Pb3GeS3Se [No. 160] was studied in DFT-r2SCAN, where its effective mass of electrons equals 0.19 mₑ.
Within MACE-MPA-0 (machine-learned potential), Sn7Au2Ca [No. 139] is found to have an elastic stiffness coefficient c11 of 60.83 GPa, an elastic stiffness coefficient c12 of 51.97 GPa, an elastic stiffness coefficient c13 of 44.84 GPa, an elastic stiffness coefficient c33 of 63.72 GPa and an elastic stiffness coefficient c44 of -6.23 GPa.
Ti2Zr2Si3GeTe4 [No. 5] was studied in OFR2 (remark: doubtful: it includes the strain energy of another functional's geometry), where its formation energy per atom equals -0.7 eV/atom.
Within SG4, In3Ni2 [No. 164] (+1.2% axial strain in the [0001] direction) is found to have an average volume per atom of 17 Å3/atom. As measured, unstrained In3Ni2 (P-3m1) has a volume of 17.65 Å³/atom (diffraction).
Within SevenNet-l3i5 (machine-learned potential), AgScOSe [No. 129] is found to have a formation energy per atom of -1.7 eV/atom.
Within DFT-r2SCAN, Bi2AcLi3 [No. 164] is found to have an average volume per atom of 26 Å3/atom.
Within SOGGA, Ni8As2P [No. 12] is found to have an electronic density of states near the Fermi level (within about 0.4 eV) of 0.581 states/eV per atom.
Within vdW-DF3-opt2, C7H9N [No. 43] is found to have a theoretical energy gap of 3.7 eV.
Within r2SCAN+D3(BJ), ReHf2S3Se3 [No. 8] is found to have an average volume per atom of 22 Å3/atom.
C4H8N12O6 [No. 14] was studied in HSE06+D3(BJ), where its theoretical minimum direct band gap equals 3.146 eV.
Within PET-MAD-S 1.6 (machine-learned potential), BiSbTe [No. 62] is found to have an average volume per atom of 34 Å3/atom.
SnIn2SrO6 [No. 148] was studied in HLE17 (remark: doubtful), where its hole effective mass (harmonic mean over directions) equals 2.819 mₑ.